[DFT (LDA)] Au4Ge3Si3 (P-6m2), on the lattice of Pt4Ge3Si3: density of states within about 0.2 eV of the Fermi level = 0.370 states/eV per atom
[DFT-PBEsol] Ni6MgAlC2 (P4/mmm, No. 123): density of states within about 0.2 eV of the Fermi level = 0.553 states/eV per atom
[DFT-PBEsol] Zr2SiGe (Pmmm, No. 47): density of states within about 0.2 eV of the Fermi level = 0.436 states/eV per atom, mean Fermi velocity = 3.881 10⁵ m/s
[DFT-PBE] CsCl-type nickel monosilicide: density of states within about 0.2 eV of the Fermi level = 0.325 states/eV per atom, mean Fermi velocity = 6.822 10⁵ m/s
[WC] Bi2SbSe3 (P-3m1): density of states within about 0.2 eV of the Fermi level = 0.565 states/eV per atom
[DFT (r2SCAN)] A15 vanadium-gallium, +2.25% shear deformation between [110] and [001]: density of states within about 0.2 eV of the Fermi level = 1.675 states/eV per atom, energy relative to the unstrained cell = 0.240 meV/atom, shear stress = 0.326 GPa
[DFT (r2SCAN)] Ir2Pt2GeSi3 (Pm): density of states within about 0.2 eV of the Fermi level = 0.129 states/eV per atom
[DFT-PBEsol] W2Cr (P-3m1, No. 164): density of states within about 0.2 eV of the Fermi level = 0.877 states/eV per atom
[rev-vdW-DF2] NbWGeSi3 (Amm2), +2.4% biaxial strain in the (100) plane: density of states within about 0.2 eV of the Fermi level = 0.281 states/eV per atom
[LAK] Ni2GeSi (P21/m): density of states within about 0.2 eV of the Fermi level = 0.247 states/eV per atom
[DFT-PBE] zinc-blende SnGe (remark: doubtful): density of states within about 0.2 eV of the Fermi level = 0.053 states/eV per atom
[DFT-PBE] Mn3Sn (P6_3/mmc, No. 194), FM: density of states within about 0.2 eV of the Fermi level = 0.862 states/eV per atom, spin polarisation near the Fermi level = -1.16 %, largest spin moment on one atom = 1.744 μB [experimental value: Mn3Sn (P63/mmc): ordered moment = 2.54 μB (single crystal, for Mn, single-crystal neutron diffraction at 300 K)]
[DFT-PBE] HgZn2Se3 (Immm, No. 71), external pressure of 2.5 GPa: density of states within about 0.2 eV of the Fermi level = 0.363 states/eV per atom
[DFT-PBE] TiW2NbSi4 (Pmm2), +2.4% uniaxial strain along [100], other dimensions held: density of states within about 0.2 eV of the Fermi level = 0.502 states/eV per atom, energy relative to the unstrained cell = 5.659 meV/atom, uniaxial stress, positive in tension = 5.014 GPa
[DFT-PBE] Zr3Al (Pm-3m): density of states within about 0.2 eV of the Fermi level = 0.726 states/eV per atom, shear modulus (Hill average) = 55.77 GPa, Young's modulus (Hill average) = 141.1 GPa, elastic constant C11 = 148.3 GPa, elastic constant C12 = 75.65 GPa, elastic constant C44 = 74.36 GPa [experimental value: Young's modulus = 135 GPa (L1_2)]
[DFT-PBEsol] Mn2PtPd5 (P4/mmm, No. 123), -1.6% (110) biaxial strain: density of states within about 0.2 eV of the Fermi level = 1.061 states/eV per atom, spin polarisation near the Fermi level = 12.17 %, largest spin moment on one atom = 3.779 μB, energy relative to the unstrained cell = 7.755 meV/atom, mean in-plane stress, positive in tension = -5.416 GPa
[DFT (r2SCAN)] tetragonal Ba122, -1.2% (001) biaxial strain: density of states within about 0.2 eV of the Fermi level = 0.673 states/eV per atom
[AM05] LuNi4Sn (F-43m, No. 216), +1.5% (001) biaxial strain: density of states within about 0.2 eV of the Fermi level = 0.911 states/eV per atom
[optB88-vdW] SnGe7 (Amm2, No. 38), under uniaxial strain of -1% in the [100] direction: density of states within about 0.2 eV of the Fermi level = 0.059 states/eV per atom, energy relative to the unstrained cell = 0.641 meV/atom, uniaxial stress, positive in tension = -0.806 GPa
[r2SCAN+rVV10] Cd4S3Te (R-3m, No. 166): density of states within about 0.2 eV of the Fermi level = 0.131 states/eV per atom
[DFT-PBE] SnSi3Ge4 (P3m1), -0.5% biaxial strain in the (11-20) plane: density of states within about 0.2 eV of the Fermi level = 0.025 states/eV per atom
[AM05] B2 NiAl (Pm-3m): density of states within about 0.2 eV of the Fermi level = 0.416 states/eV per atom, mean Fermi velocity = 6.959 10⁵ m/s, shear modulus (Hill average) = 81.15 GPa, Young's modulus (Hill average) = 211.2 GPa, elastic constant C11 = 225.4 GPa, elastic constant C12 = 152.7 GPa [experimental value: shear modulus = 71.5 GPa (polycrystal, 295 K), Young's modulus = 206 GPa (B2), C11 = 212 GPa (B2, single crystal, 298 K), C12 = 143 GPa (B2, single crystal, 298 K)]
[rVV10] WHfS2Te2 (P3m1): density of states within about 0.2 eV of the Fermi level = 0.439 states/eV per atom
[DFT-PBE] TaWN2 (Imm2, No. 44), +1% (001) biaxial strain: density of states within about 0.2 eV of the Fermi level = 0.362 states/eV per atom, mean Fermi velocity = 5.273 10⁵ m/s, energy relative to the unstrained cell = 4.909 meV/atom, mean in-plane stress, positive in tension = 7.418 GPa
[LAK] CaY2CrO6 (R-3): density of states within about 0.2 eV of the Fermi level = 0.521 states/eV per atom, spin polarisation near the Fermi level = 100 %, largest spin moment on one atom = 2.160 μB
[DFT-PBE] HfTiN2 (P-6m2, No. 187), -1% (10-10) biaxial strain: density of states within about 0.2 eV of the Fermi level = 0.601 states/eV per atom, spin polarisation near the Fermi level = 15.11 %, largest spin moment on one atom = 0.450 μB
[DFT-PBE] FeCoB2 (Amm2): density of states within about 0.2 eV of the Fermi level = 0.632 states/eV per atom, mean Fermi velocity = 2.053 10⁵ m/s, spin polarisation near the Fermi level = -32.34 %, largest spin moment on one atom = 1.010 μB
[DFT-PBE] IrRh (P4/mmm, No. 123), -2.25% (001) biaxial strain: density of states within about 0.2 eV of the Fermi level = 1.129 states/eV per atom, mean Fermi velocity = 6.001 10⁵ m/s, energy relative to the unstrained cell = 26.89 meV/atom, mean in-plane stress, positive in tension = -13.76 GPa
[DFT-PBE] KRbCu2O3 (R-3m), on the lattice of KRbSn2O3: density of states within about 0.2 eV of the Fermi level = 0.521 states/eV per atom
[rSCAN] WMoN2 (P-3m1, No. 164), +4.5% shear deformation between [0001] and [1-100]: density of states within about 0.2 eV of the Fermi level = 0.442 states/eV per atom, mean Fermi velocity = 7.259 10⁵ m/s
[DFT-PBE] Mo2O3S3 (C2/m) (remark: doubtful: the average over energy may be far from the value at the Fermi level itself, and can even change the other way): density of states within about 0.2 eV of the Fermi level = 0.344 states/eV per atom
[rev-vdW-DF2] ZrSiC2 (P-6m2, No. 187): density of states within about 0.2 eV of the Fermi level = 0.178 states/eV per atom, shear modulus (Hill average) = 35.53 GPa, Young's modulus (Hill average) = 98.41 GPa, elastic constant C11 = 249.3 GPa, elastic constant C12 = 232.1 GPa, elastic constant C13 = 55.77 GPa